First-principles data

2H ε-gallium selenide by HSE06@PBE => calculated minimum direct band gap 1.525 eV; vs measured: smallest direct gap = 2.02 eV (2H epsilon layered hexagonal, 300 K, optical absorption)